* Tl2VCS (space group P-6m2), (11-20) surface, 3.4 Å film: r2SCAN+rVV10 (remark: doubtful) maximum local spin moment 1.302 μB
* potassium iridium oxide K4IrO4 (space group I4/m): PBEsol maximum local spin moment 1.107 μB
* strontium zirconium ruthenium oxide Sr2ZrRuO6 (space group I4/m): HSE06 maximum local spin moment 1.578 μB
* Li16BC15 (space group Fmm2): PBE maximum local spin moment 0.589 μB
* GaInSeTe, substitutional lead on the gallium site in a sheet, 1 out of 9: HSE06 maximum local spin moment 0.155 μB
* FePt2Hg (space group P4/mmm), (110) surface, 6.1 Å film: r2SCAN (remark: doubtful: differences from other cells or methods may come from unequal k-meshes, smearings or other settings) maximum local spin moment 3.505 μB
* MnFe3F8 (space group Cmmm), neutral F vacancy (site 1 of 3), 24-atom cell: PBEsol (remark: not the ground state) maximum local spin moment 4.447 μB
* SrCuFeO3 (space group Amm2), (010) surface, 7.9 Å film: PBEsol+U maximum local spin moment 3.603 μB
* rutile MnF2 (space group P42/mnm): r2SCAN+rVV10 maximum local spin moment 4.601 μB; vs expt.: ordered moment 5 μB (rutile, for Mn)
* PdNiAuAg intermetallic (space group Cm): r2SCAN+rVV10 maximum local spin moment 0.918 μB
* CrSiTe3 (space group R-3): r2SCAN+rVV10 maximum local spin moment 3.300 μB; vs expt.: ordered moment 2.86 μB (layered rhombohedral, single crystal, for Cr, 2 K, dc magnetization)
* Zn4SeTe3 (space group P-4m2), neutral zinc monovacancy (next to 4 Te), supercell size: 32 atoms: LDA maximum local spin moment 0.000 μB
* zinc-blende AlP (space group F-43m), neutral P vacancy, 54-atom cell: PBEsol maximum local spin moment 0.043 μB
* AlPS4 (space group I222), I substituting for S, 4.17% I: optB88-vdW maximum local spin moment 0.315 μB
* iron aluminum fluoride FeAlF5 (space group Immm): PBE maximum local spin moment 3.659 μB
* paraelectric CsH2PO4, neutral oxygen self-interstitial, supercell size: 32 atoms: PBEsol (remark: doubtful: the cell's symmetry or starting geometry may have kept it from a lower structure) maximum local spin moment 1.406 μB
* CuPt-ordered GaInAs2, neutral arsenic antisite on the indium site, supercell size: 28 atoms: mBJ maximum local spin moment 0.000 μB
* gadolinium lutetium oxide GdLuO3 (space group Pnma): PBE maximum local spin moment 6.783 μB
* vanadium chromium oxide VCr2O6 (space group P42/mnm), (001) facet, film 8.6 angstroms in thickness: rSCAN maximum local spin moment 2.427 μB
* lithium cobalt titanium oxide Li2CoTiO4 (space group C2/m), (010) facet, film 7.4 angstroms in thickness: HSE06 maximum local spin moment 2.591 μB
* Ge6Si6SeN15 (space group R3): r2SCAN+D3(BJ) (remark: doubtful) maximum local spin moment 0.026 μB
* MnCr2O4 (space group I41md): vdW-DF-cx maximum local spin moment 4.240 μB
* strontium selenide SrSe (space group Fm-3m), neutral selenium monovacancy, supercell size: 32 atoms: PBEsol+D3 maximum local spin moment 0.000 μB
* MnFe2Al intermetallic (space group Immm), (100) biaxial strain ε = +0.75% (a {110} plane of the underlying cubic structure): PBE maximum local spin moment 2.177 μB
* MnSe (space group C2/m), neutral Se interstitial, under +2% of biaxial strain in the (11-20) plane, 36-atom cell: HSE06 maximum local spin moment 4.403 μB
* gadolinium gallium oxide GdGaO3 (space group C2/m): r2SCAN+D3(BJ) maximum local spin moment 6.852 μB
* CrSr2O4Cl (space group Pbcm): r2SCAN maximum local spin moment 0.745 μB
* Ni2SiO4 (space group Fd-3m): PW91 maximum local spin moment 1.606 μB; vs expt.: Ni2SiO4 (Pnma): ordered moment 2.08 μB (for Ni, the larger of two sites' moments, at 2 K, by neutron diffraction, on a powder)
* Ag, (0001)-oriented slab, thickness ~14 Å, Ni replacing the outermost Ag atoms: PBE (remark: doubtful) maximum local spin moment 0.680 μB
* vanadium chromium chloride VCrCl6, two-dimensional crystal: r2SCAN maximum local spin moment 2.927 μB
* 4H-MnBaO3 (space group P63/mmc): BLYP (remark: not the ground state) maximum local spin moment 2.642 μB; vs expt.: MnBaO3 (P63cm): ordered moment 1.31 μB (for Mn, at 1.7 K, by neutron diffraction, on a powder)
* Al4Se3S (space group P3m1), substitutional cadmium on the aluminum site (site 3 of 4), 1 out of 16: r2SCAN+D3(BJ) maximum local spin moment 0.061 μB